MACE-MPA-0 (machine-learned potential) run on ordered GaP0.6As0.4 (space group No. 8) finished: frequency of the lowest Γ-point optical mode (negative values denote imaginary frequencies) = 75.82 cm-1
r²SCAN run on Hf2WN3 (space group Immm), on the lattice of Hf2CrN3 (remark: without LO-TO splitting) finished: highest optical phonon frequency at Γ = 562 cm-1
PBEsol run on BaLaNi2Sb2 (space group No. 164) (remark: without LO-TO splitting) finished: highest optical phonon frequency at Γ = 221 cm-1
PBEsol run on GaMnSn (space group No. 107) finished: density of states N(E) averaged over approximately E_F ± 0.4 eV = 0.653 states/eV per atom, largest local magnetic moment (spin contribution) = 2.554 Bohr magnetons
r2SCAN-L run on K2AuF (space group R-3m) finished: conduction-band effective mass = 0.51 m0
PET-OMAD-S (machine-learned potential) run on CsF6LiNi (space group No. 149) finished: frequency of the lowest Γ-point optical mode (negative values denote imaginary frequencies) = 51.70 cm-1
LDA run on omega-Fe finished: calculated VBM–CBM gap = 0.00 eV; vs measured: Fe (Im-3m): band gap = 0 eV (a metal, no gap)
r²SCAN run on MgZnO2 (space group P-3m1), at 10 GPa finished: calculated lowest direct bandgap = 2.858 eV; vs measured: MgZnO2 (alloy, P63mc): band gap = 4.5 eV (film)
WC+SOC run on rock-salt ScSe (space group No. 225) finished: density of states N(E) averaged over approximately E_F ± 0.2 eV = 0.632 states/eV per atom, average v_F = 6.365 10⁵ m/s
r2SCAN+rVV10 run on MgCdZn3Se5 (space group Imm2) finished: calculated lowest direct bandgap = 1.774 eV
RPA@r2SCAN run on RuCuGa2 (space group P4/mmm) finished: formation energy from the elements = -0.23 eV per atom
LDA run on Ca2GeO6Ti (space group No. 225) finished: frequency of the lowest Γ-point optical mode (negative values denote imaginary frequencies) = -215.0 cm-1